First-principles data

formula & symmetry & system & functional & remark & result & experiment \\
\hline
trigonal gallium indium arsenide (Ga2InAs3) & #156 & - & PBE & - & average volume per atom 26 Å^3/atom & - \\
molybdenum zirconium tantalum telluride (MoZrTaTe6) & - & two-dimensional (2D) nanosheet & PBEsol & - & workfunction 4.7 eV & - \\
orthorhombic Ge2N2O & #36 & +2% biaxial strain in (100), no Poisson relaxation & PBE & doubtful & hole effective mass (harmonic mean over directions) 3.374 m_e; strain energy 7.184 meV/atom & - \\
Mg3CdZn2Se6 & P3m1 & on the lattice of Mg3CdZn2S6 & PBEsol & - & average nearest-neighbor distance ⟨dNN⟩ 2.396 angstrom; ⟨d⟩ from the Se site to its 4 NNs 2.420 angstrom & - \\
NbW2Ge3Si3 & I4mm & -2% biaxial strain in the (100) plane & PET-OMAD-S (machine-learned potential) & - & strain energy 14.43 meV/atom; mean in-plane stress (negative in compression) -8.322 GPa & - \\
NaBiS2 & R-3m & +1.6% biaxial strain in the (0001) plane, other dimensions held & PBEsol & - & CBM effective mass 0.24 m_e & - \\
tetragonal MnFePt6 intermetallic & #123 & - & PET-OMat-S (machine-learned potential) & - & lowest zone-centre optic mode frequency (negative when imaginary) 63.86 cm⁻¹ & - \\
hexagonal gallium aluminum nitride (Ga2AlN3) & #186 & - & GW (G0W0 from PBE) & - & calculated bandgap energy 3.9 eV & Ga2AlN3 (alloy, P63mc): band gap = 4.09 eV (film, photoluminescence peak) \\
wurtzite GaN & - & - & PBEsol+D3(BJ) & - & lowest zone-centre optic mode frequency (negative when imaginary) 128.2 cm⁻¹ & - \\
monoclinic gallium aluminum phosphide (GaAl2P3) & #9 & biaxially strained by +3.6% in the (010) plane & GLLB-SC & - & calculated bandgap energy 2.5 eV & - \\
rhombohedral iridium nickel silicide (IrNi3Si8) & #166 & - & PBE & - & near-Fermi-level density of states (DOS, window half-width ≈ 0.4 eV) 0.264 states/eV per atom & - \\
B1 VC & - & - & PBEsol & - & near-Fermi-level density of states (DOS, window half-width ≈ 0.2 eV) 0.552 states/eV per atom; average electron speed at the Fermi level 4.753 10⁵ m/s & - \\
Bi2Te2Se & - & two-dimensional (2D) nanosheet, using the Bi2Te2S cell parameters & PBE+D3 & - & calculated smallest direct gap 1.254 eV & - \\
cementite (Fe3C) & - & - & PBEsol & - & average volume per atom 9 Å^3/atom & volume = 9.70 Å³/atom (320 K, diffraction) \\
SnSiGe2 & P-4m2 & +3.6% uniaxial strain along [001] & PBE & - & cell parameter a 4.131 angstrom; c-axis lattice parameter 12.27 angstrom; D_calc 4.634 g/cc; average nearest-neighbor distance ⟨dNN⟩ 2.548 angstrom; shortest Sn nearest-neighbour distance 2.656 angstrom; longest Sn–neighbour distance in the first coordination sphere 2.669 angstrom & - \\
monoclinic ordered Si0.5Ge2.5N4 & #6 & biaxially strained by -3% in the (010) plane & HSE06@PBE & - & calculated bandgap energy 4.4 eV & - \\
galena (PbS) & Fm-3m & +0.75% biaxial strain in the (001) plane & GW (G0W0 from PBE) & - & calculated bandgap energy 0.9 eV & unstrained PbS (Fm-3m): band gap = 0.41 eV (powder, diffuse reflectance) \\
cubic MgPb3 intermetallic & #221 & - & EAM (force field) & - & bulk modulus B 47 GPa & - \\
monoclinic yttrium scandium indium nitride (YSc4InN6) & #8 & [010]–[001] shear strain: +2.4% & r²SCAN & - & low-frequency dielectric constant 52 & - \\
orthorhombic ordered Ga0.25Al0.75As & #38 & - & GFN1-xTB (tight binding) & - & average volume per atom 22 Å^3/atom & - \\
orthorhombic barium lead titanium oxide (BaPbTi2O6) & #25 & biaxially strained by +3% in the (100) plane & r²SCAN & doubtful: it relaxed to a cell whose proportions differ from the given one's by over 8% & average volume per atom 13 Å^3/atom & - \\
monoclinic Sc2Sb2SeTe5 & #8 & - & PBE+D3(BJ) & - & average volume per atom 30 Å^3/atom & - \\
HfV3N4 & R-3m & - & PET-MAD-S 1.6 (machine-learned potential) & - & formation energy -1.3 eV atom⁻¹ & - \\
orthorhombic ordered Sn0.5Si0.5O2 & #65 & under uniaxial strain of +0.5% in the [100] direction & PBE & - & calculated smallest direct gap 1.745 eV & - \\